| Crystal | Space group | Case | Theory | Remark | Calculated bandgap [eV] | lab value |
|---|---|---|---|---|---|---|
| Na2AlGaS4 | I-42m | on the lattice of Na2AlGaSe4 | WC | - | 2.35 | - |
| LaAgHgGa2 | F222, no. 22 | - | HSE06 | - | 0.00 | - |
| CsKNa2Te2 | P4mm | +1.2% biaxial strain in the (110) plane | DD-RSH-CAM | - | 3.43 | - |
| Li5InO4 | C2/m, no. 12 | - | r²SCAN | - | 2.33 | - |
| MgYNiCu | F-43m | on the lattice of MgScNiCu | PBEsol | - | 0.00 | - |
| BaSrBiF | P4/nmm, no. 129 | - | PBEsol | - | 0.73 | - |
| NiPdIn4 | P4/mmm, no. 123 | - | rev-vdW-DF2 | - | 0.00 | - |
| VWAl | I4mm | - | PBEsol | - | 0.00 | - |
| BaCd2Ge2 | Fmmm | - | HISS | - | 0.00 | - |
| Cu2MoBr6 | R-3, no. 148 | biaxial ε∥ = +1.2%, (0001) plane | HSE06+D3(BJ) | doubtful | 0.41 | - |
| InSiTe3 | P-31m, no. 162 | -1.6% [1-100] uniaxial strain | r2SCAN+D3(BJ) | - | 0.64 | - |
| Hg3BeSeTe3 | Pmm2, no. 25 | - | MN15 | - | 1.68 | - |
| LaSnN2I | P21/m, no. 11 | P = 2 GPa | optB88-vdW | - | 0.97 | - |
| YAu3Ge | P4mm, no. 99 | - | r²SCAN | - | 0.00 | - |
| LuCuO2 | R-3m, no. 166 | biaxial ε∥ = +2%, (10-10) plane | LDA | - | 2.36 | - |
| 2H-Si0.5Ge0.5 | - | - | RS-DDH | - | 0.87 | Si0.5Ge0.5 (alloy, amorphous): optical gap 1.43 eV (film, hydrogenated a-Si,Ge:H, about 50 at.% Ge, magnetron sputtered, Tauc plot) |
| IrPTe | P213 | - | LDA | - | 0.67 | - |
| InRuAs | P-62m, no. 189 | same cell size and shape as MgRuAs | r²SCAN | - | 0.00 | - |
| SrAuLiSi2 | I-4m2 | - | HSE06 | - | 0.00 | - |
| AlZr2Ti | P4/mmm, no. 123 | - | WC | - | 0.00 | - |
| SrCaAgAs | F-43m, no. 216 | - | r2SCAN0 | doubtful: the step to a band edge, which was taken from another method's bands, may not hold here | 0.74 | - |
| GaAlBP3 | P3m1 | - | HSE06 | - | 1.68 | - |
| manganese aluminum boride MAB phase | - | -2% [100] uniaxial strain | LDA | - | 0.00 | unstrained Mn2AlB2 (Cmmm): band gap 0 eV (metallic, no gap) |
| Te2Se | R3m, no. 160 | - | MN15 | - | 1.79 | - |
| IF (iodine monofluoride) | Cmcm, no. 63 | - | DSH | - | 3.06 | - |
| Cd2AuAg | Fm-3m | - | HSE06 | - | 0.00 | - |
| ScRhCu2 | I4/mmm, no. 139 | - | WC | - | 0.00 | - |
| Hf3CP2 | Immm, no. 71 | - | HSE06 | - | 0.00 | - |
| Sc2PtAg | P4/mmm, no. 123 | - | HSEsol+SOC | - | 0.00 | - |
| ordered CdSe0.5Te0.5 | I-42d, no. 122 | P = 0.5 GPa | HSE06 | - | 1.44 | - |
| SrCaMgTeO6 | Cm, no. 8 | - | HSEsol+SOC | - | 5.10 | - |
| Co2Fe | C2/c | +2.4% uniaxial strain along [010], other dimensions held | vdW-DF2 | - | 0.00 | - |